Zn4Sb2S [P4/mmm] by SevenNet-0 (machine-learned potential) -> enthalpy of formation 0.0 eV per atom
MnCoPt3Ni3 [P-4m2] by DFT (PBE) -> lattice parameter a 3.736 Å, c 7.548 Å, calculated density 13.79 g/cc, average distance from each atom to its closest neighbor 2.592 Å
Pd2GeIn [C222] by LAK -> density of states within about 0.2 eV of the Fermi energy 0.443 states/eV per atom, average electron speed at the Fermi level 6.376 10⁵ m/s
ordered In0.5Al0.5N [R3m], on the lattice of InGaN2 by rev-vdW-DF2 -> hole effective mass (harmonic mean over directions) 0.231 mₑ
ScCu [Pm-3m], on the lattice of ScAg by r2SCAN meta-GGA -> bulk modulus 44 GPa
zincblende InN, -4.5% biaxial strain in the (001) plane by PBE+D3 -> average volume per atom 15 Å^3/atom [expt.: unstrained InN (P63mc): volume 15.39 Å³/atom (diffraction)]
AuSbSSe [R3m], at 2 GPa by PBE+D3 (remark: doubtful) -> hole effective mass (harmonic mean over directions) 0.554 mₑ
CdSnO2 [P4mm], at 1 GPa by r2SCAN+D3(BJ) -> average volume per atom 16 Å^3/atom
CrHfF7 [P2_1] by PBE+U -> enthalpy of formation -3.6 eV per atom
HfVN2 [P-6m2] by DFT (PBEsol) -> density of states within about 0.2 eV of the Fermi energy 0.617 states/eV per atom, average electron speed at the Fermi level 3.730 10⁵ m/s
Al3Ga2N3As2 [Cm] by PET-OMat-S (machine-learned potential) -> Voigt–Reuss–Hill shear modulus 31.04 GPa, Young's modulus (Voigt–Reuss–Hill average) 82.80 GPa, Poisson's ratio from the Hill-averaged bulk and shear moduli 0.334, polycrystalline longitudinal sound velocity 5.216 km/s, polycrystalline shear wave velocity 2.606 km/s, θD from elastic constants 353.1 K
C5Si7 [P3m1], +3.6% shear strain between [1-100] and [0001] by PET-MAD-S 1.6 (machine-learned potential) -> ΔE vs. the undeformed cell 4.915 meV atom⁻¹, shearing stress (τ) 3.797 GPa